{"formula": "Bi2Fr3K2Rb", "sg": "No. 156", "xc": "r²SCAN", "atomic volume [Å3/atom]": 54.3}
{"formula": "AuBr3", "sg": "No. 166", "xc": "r²SCAN", "atomic volume [Å3/atom]": 30.5, "experimental value": "AuBr3 (P21/c): volume = 30.66 Å³/atom (diffraction)"}
{"formula": "FeAg3F7", "sg": "Cmmm", "xc": "PET-OMat-S (machine-learned potential)", "atomic volume [Å3/atom]": 14.9}
{"formula": "Be4CsSb3", "sg": "No. 123", "xc": "LDA", "atomic volume [Å3/atom]": 21.7}
{"formula": "Al4CoPt2", "sg": "No. 123", "xc": "MS1", "atomic volume [Å3/atom]": 14.9}
{"formula": "Ga4AlBAs6", "sg": "P3m1", "case": "+2% biaxial strain in the (11-20) plane", "xc": "r²SCAN", "atomic volume [Å3/atom]": 21.9}
{"formula": "Cu6Ni", "sg": "No. 166", "xc": "r²SCAN", "atomic volume [Å3/atom]": 11.3}
{"formula": "MgPt9Zr2", "sg": "No. 123", "case": "+1% (110) biaxial strain", "xc": "PET-MAD-S 1.6 (machine-learned potential)", "atomic volume [Å3/atom]": 16.2}
{"formula": "HfSe3Zn", "sg": "No. 148", "case": "pressure: 6 GPa", "xc": "GGA-PBEsol", "atomic volume [Å3/atom]": 20.7}
{"formula": "Au4MgScZn2", "sg": "No. 160", "case": "ordered, space group R3m, 75% unlike pairs", "xc": "r²SCAN", "atomic volume [Å3/atom]": 17.1}
{"formula": "CaCdO6SZn", "sg": "No. 146", "xc": "GGA-PBEsol", "remark": "doubtful: the cells may differ in a second way, such as a distortion that only some of them made, so their differences needn't come from the stated change", "atomic volume [Å3/atom]": 10.7}
{"formula": "Cu2Ir7Sr3", "sg": "No. 166", "case": "pressure: 2.5 GPa", "xc": "r2SCAN+D3(BJ)", "atomic volume [Å3/atom]": 17.3}
{"formula": "Au4Ca3Sr", "sg": "No. 156", "xc": "HSE", "atomic volume [Å3/atom]": 31.1}
{"formula": "AlGa6Mg", "sg": "No. 123", "case": "pressure: 10 GPa", "xc": "GGA-PBEsol", "atomic volume [Å3/atom]": 15.4}
{"formula": "C2Ca", "sg": "No. 139", "case": "-2.4% (110) biaxial strain", "xc": "PET-OMAD-S (machine-learned potential)", "atomic volume [Å3/atom]": 14.8, "experimental value": "unstrained C2Ca (P-1): volume = 16.32 Å³/atom (diffraction)"}
{"formula": "Zr5S4Se6", "sg": "P3m1", "xc": "r2SCAN+D3(BJ)", "atomic volume [Å3/atom]": 24.4}
{"formula": "Lu2SbO2", "sg": "I4/mmm", "xc": "MS-B86bl", "atomic volume [Å3/atom]": 18.7}
{"formula": "MgPd6Ga", "sg": "P4/mmm", "xc": "HSE", "atomic volume [Å3/atom]": 15.0}
{"formula": "ZrNbZn6", "sg": "Cmmm", "case": "Cmmm order", "xc": "GGA-PBEsol", "atomic volume [Å3/atom]": 15.3}
{"formula": "WCo3", "sg": "P-6m2", "xc": "EAM (force field)", "atomic volume [Å3/atom]": 12.9, "experimental value": "WCo3 (P63/mmc): volume = 11.69 Å³/atom (diffraction)"}
{"formula": "TiV4Mo", "sg": "F-43m", "xc": "HSEsol", "atomic volume [Å3/atom]": 13.8}
{"formula": "PbSi2SnTi4", "sg": "No. 10", "xc": "LDA", "atomic volume [Å3/atom]": 17.9}
{"formula": "BaAgAsO4", "sg": "P-42c", "xc": "r²SCAN", "atomic volume [Å3/atom]": 21.1}
{"formula": "Cl2OSe", "sg": "No. 11", "case": "pressure: 1.5 GPa", "xc": "MACE-MPA-0+D3(BJ) (machine-learned potential)", "remark": "doubtful: it relaxed to a cell whose proportions differ from the given one's by over 8%", "atomic volume [Å3/atom]": 22.9}
{"formula": "fluorite-type NiSi2", "case": "+1.5% (001) biaxial strain", "xc": "LDA", "atomic volume [Å3/atom]": 12.9, "experimental value": "unstrained NiSi2 (Fm-3m): volume = 13.17 Å³/atom (diffraction)"}
{"formula": "AgPd3", "sg": "No. 65", "xc": "TM", "atomic volume [Å3/atom]": 15.2}
{"formula": "Ca2GdIr", "sg": "No. 63", "xc": "r²SCAN", "atomic volume [Å3/atom]": 29.6}
{"formula": "BaCl4Pb", "sg": "No. 123", "xc": "GGA-PBEsol", "atomic volume [Å3/atom]": 29.5}
{"formula": "CeP4Rh4Y3", "sg": "No. 5", "case": "-1% (001) biaxial strain", "xc": "PET-OMat-S (machine-learned potential)", "atomic volume [Å3/atom]": 18.7}
{"formula": "Al3As4Ga", "sg": "No. 215", "xc": "LDA", "atomic volume [Å3/atom]": 22.4}
{"formula": "Ga4BPAs4", "sg": "Imm2", "xc": "LAK", "atomic volume [Å3/atom]": 21.2}
{"formula": "CuPS3", "sg": "No. 136", "xc": "r²SCAN", "atomic volume [Å3/atom]": 21.0}